First-principles data

compound	symmetry	system	observed	method	remark	result
HfNbAlC	#164	substitutional N on the C site (NC) (next to 6 Nb), 1 out of 8	-	LDA	-	electronic DOS in a window of about ±0.4 eV centered on the Fermi energy 0.360 states/eV per atom
rocksalt BaO(001) slab	#225	8.4 Å slab	bulk BaO (NaCl type, Fm-3m): smallest direct gap 3.98 eV (single crystal, 2 K, direct gap at X point)	HSE06	-	calculated minimum direct energy gap 3.039 eV
Mg2Si	-	(110) film, about 11 Å thick	-	SCAN	-	calculated minimum direct energy gap 0.692 eV
ZrTiNbN3	#44	-	-	PET-OMAD-S (machine-learned potential)	-	G_H 133.3 GPa; Hill Young's modulus E_H 342.1 GPa
ordered Zr0.5Ti0.5S3	#6	nanosheet, 2L	-	LDA	doubtful	electron affinity (EA) 5.66 eV
Ta5NbN6	#8	neutral vacant Ta site (VTa) (site 3 of 4), 24-atom supercell, referenced to the pure elements	-	PET-OMat-S (machine-learned potential)	-	formation enthalpy 3.37 eV
TiNbSi2(010) slab	#65	9.0 Å slab	-	PBEsol	-	calculated bandgap 0.00 eV
TiSe	Pnma	(100) surface, 6.4 Å film	-	PBE	-	calculated bandgap 0.00 eV
Na	P63/mmc	-	-	r2SCAN	-	electronic DOS in a window of about ±0.4 eV centered on the Fermi energy 0.460 states/eV per atom
ordered Ge0.3Si0.7	#44	-	-	optB88-vdW	-	G_H 59.38 GPa; Hill Young's modulus E_H 142.1 GPa
ordered ScGa0.5Al0.5O3	#8	neutral vacant Sc site (VSc) (6-fold site), 30-atom supercell	-	r2SCAN	-	net spin magnetization integrated over the cell 3 μB; largest atomic spin magnetic moment 0.734 μB
cubic GaN(110) slab	-	8.0 Å slab	-	r2SCAN	doubtful: it includes the strain energy of another functional's geometry	surface energy 1.99 J/m²
InGaPSb	R3m	Zn substituting for In, 1 in 7	-	PBE	-	electronic DOS in a window of about ±0.4 eV centered on the Fermi energy 0.170 states/eV per atom
Ge2SiC(11-20) slab	#156	3.5 Å slab	-	r2SCAN	-	ionization energy 4.58 eV
α-Ti	-	neutral H interstitial defect (H(i)), 36-atom supercell	-	PBEsol	-	maximum atomic displacement in the host lattice 0.042 angstrom
LaCuOSe(100) slab	#129	8.1 Å slab	-	MACE-MPA-0 (machine-learned potential)	-	surface energy 0.71 J/m²
ZrTe2	#164	neutral vacant Zr site (VZr), biaxial ε_∥ = +1% on (0001), 27 atoms/cell	-	PBE+D3(BJ)	-	average outward relaxation of the first-neighbor shell around the defect -0.108 angstrom; maximum atomic displacement in the host lattice 1.032 angstrom
MoSi3C4	#156	neutral vacant Mo site (VMo), 32-atom supercell, referenced to the pure elements	-	r2SCAN	-	formation enthalpy 2.38 eV
monoclinic GeP	-	nanosheet, 1L	bulk GeP (C2/m): band gap 0.9 eV	PBE0@PBE	-	calculated minimum direct energy gap 3.270 eV
CoFe	#74	-	Fe0.5Co0.5 (alloy): ordered moment 2.9 μB (for Fe, neutron diffraction)	PBE	-	electronic DOS in a window of about ±0.2 eV centered on the Fermi energy 0.683 states/eV per atom; mean Fermi velocity ⟨v_F⟩ 3.861 10⁵ m/s; near-E_F spin polarization -57.94 %; largest atomic spin magnetic moment 2.612 μB
ordered TaW0.5Mo0.5P2	#8	neutral Mo antisite on the Ta site (MoTa) (site 1 of 2), 24-atom supercell, referenced to the pure elements	-	PET-OMat-S (machine-learned potential)	-	formation enthalpy 0.52 eV
LiC(010) slab	#71	16.9 Å slab	-	PET-MAD-S 1.6 (machine-learned potential)	-	surface energy 0.95 J/m²
RuCuAl4	I422	(100) surface, 11.9 Å film	-	PBEsol	-	E_vac − E_F 4.18 eV
ordered Cs0.5Rb0.5Cl	#123	-	-	PBEsol	-	compression modulus 16 GPa
B1 MnO(110) slab	-	6.3 Å slab	bulk MnO (Fm-3m): band gap 4.13 eV (powder, UV-vis spectroscopy)	PBE	not the ground state	calculated bandgap 0.00 eV
Ba2AgSb	Fm-3m	(110) surface, 11.6 Å film	-	PET-OMAD-S (machine-learned potential)	-	surface energy 0.42 J/m²
Mn3O4	#141	substitutional Zn on the Mn site (ZnMn) (site 1 of 2), 8.33% Zn-doped	-	r2SCAN	not the ground state	length of lattice vector a 5.778 angstrom; c 9.390 angstrom; average of the 4 shortest interatomic distances from the doping site 1.989 angstrom; volume change per atom -1.053 %
ordered Ba0.5Sr0.5Cd2P2	#12	-	-	PBEsol+D3	-	enthalpy of formation -0.65 eV atom⁻¹
B3 ZnO	-	-	ZnO (P63mc): volume 11.90 Å³/atom (298 K, diffraction)	PBE	-	volume per atom 12.2 A^3/atom
Al2S3	R-3c	-	-	PBE	-	length of lattice vector a 6.080 angstrom; c 16.47 angstrom
ordered Ba0.25Ca0.75ZrO3	#111	-	-	rigid-ion Morse (force field)	-	volume per atom 13.7 A^3/atom
CoCu(001) slab	#10	6.1 Å slab	-	MEAM (force field)	-	surface energy 1.37 J/m²